Computed values

## MgCoNi (Amm2)
PBEsol+DMFT at 600 K with a fixed double counting, paramagnetic results
energy gap from paramagnetic DMFT: 0.0 eV
correlation-induced mass enhancement calculated with DMFT: 1.82
DMFT electronic specific heat coefficient per formula unit: 21.2 mJ/(mol K²)
largest DMFT instantaneous local moment m_inst along the spin quantisation axis: 1.50 μB
largest persistent on-site moment along one axis in the paramagnetic DMFT solution: 0.61 μB

## Cu1 O8 W2 Zn1 (P-1, no. 2)
r2SCAN+U results
remark: the magnetic order is undecided
net magnetic moment μ: 0.08 Bohr magnetons per atom

## Ba1 Cr1 N2 (I-42d, no. 122)
DFT-r2SCAN results
theoretical density: 5.75 g/cm³
ΔE vs. competing phases: 176 meV atom⁻¹
crystal binding energy relative to isolated atoms: 4.60 eV atom⁻¹
D(EF): 0.21 per eV per atom

## YZnGa (P63/mmc)
DFT-r2SCAN results
theoretical density: 6.17 g/cm³
ΔE vs. competing phases: 24 meV atom⁻¹
D(EF): 0.39 per eV per atom

## Sb1 Sc4 Te3 (I4/mmm, no. 139)
DFT-r2SCAN results
formation energy per atom: -1.25 eV atom⁻¹

## AgBi5S8 (F-43m)
DFT-HSE06 results
remark: with spin-orbit coupling
ΔE vs. competing phases: 43 meV atom⁻¹

## AuInSe2 (I-42m)
DFT-HSE06 results
theoretical E_gap: 2.37 eV

## Ca2FeAlO5 (Ima2)
DFT-r2SCAN results
formation energy per atom: -2.86 eV atom⁻¹
measured: formation enthalpy -5080 kJ/mol for Ca4Al2Fe2O10 (298 K)

## orthorhombic MnNiSi
PBEsol+DMFT at 600 K with a fixed double counting, paramagnetic results
energy gap from paramagnetic DMFT: 0.0 eV
largest DMFT instantaneous local moment m_inst along the spin quantisation axis: 3.08 μB
largest persistent on-site moment along one axis in the paramagnetic DMFT solution: 2.71 μB

## rock-salt TaC (Fm-3m, no. 225)
r2SCAN, at 300 K with vibrations results
r2SCAN volume at 300 K including vibrational effects: 11.20 Å³/atom
measured: volume 11.04 Å³/atom (diffraction)

## Fe3 Li4 O16 Sb2 Ti3 (P1, no. 1)
r2SCAN+U results
formation energy per atom: -2.29 eV atom⁻¹

## σ-Ta2Al, double counting: fixed, bands: r2scan, kelvin: 600
r2SCAN+DMFT at 600 K with a fixed double counting, paramagnetic results
energy gap from paramagnetic DMFT: 0.0 eV
correlation-induced mass enhancement calculated with DMFT: 1.06
measured: Ta2Al (P42/mnm): band gap 0 eV (metallic, no gap)

## O7 Sn2 Tm2 (Fd-3m, no. 227)
DFT-r2SCAN results
shear modulus of elasticity: 106.8 GPa
modulus of elasticity: 271 GPa

## Li1 Sb1 Sr1 (Pnma, no. 62)
DFT-HSE06 results
net magnetic moment μ: 0.00 Bohr magnetons per atom

## Co2 Fe1 Ga1 (Fm-3m, no. 225)
DFT-r2SCAN results
theoretical density: 8.86 g/cm³
ΔE vs. competing phases: -14 meV atom⁻¹
crystal binding energy relative to isolated atoms: 4.49 eV atom⁻¹
D(EF): 0.34 per eV per atom

## RbAuTl4 (Pmma)
DFT-HSE06 results
theoretical E_gap: 0.00 eV

## skutterudite NiAs3
r2SCAN+rVV10 results
V/N: 17.9 Å³/atom

## (010) Al1 H5 Mg1 surface (C2221, no. 20)
DFT-r2SCAN results
surface formation energy: 0.60 J/m2

## Al3 Fe3 Mn2 (Cm, no. 8)
DFT-r2SCAN results
net magnetic moment μ: 0.00 Bohr magnetons per atom

## C2 Mn5 (C2/c, no. 15)
DFT-r2SCAN results
formation energy per atom: 0.00 eV atom⁻¹

## KNa2FeO3 (Pnma)
DFT-r2SCAN results
bulk modulus B: 60 GPa

## Cr2 Mo1 V8 (C2/m, no. 12)
DFT-r2SCAN results
formation energy per atom: -0.01 eV atom⁻¹

## MnFe3Ge8 (P4/mmm)
DFT-r2SCAN results
largest site-resolved magnetic moment: 3.52 μB
Js: 0.00 T
magnitude of the spin polarisation of the Fermi-level density of states: 0.00 %
energy of the lowest non-ferromagnetic order relative to the ferromagnetic state: -14 meV per magnetic atom

## BaMg2P2 (P-3m1)
diffusion Monte Carlo on cohesion (with LDA's fixed nodes, against r2SCAN+rVV10) results
DMC correction to E_coh: -0.25 eV atom⁻¹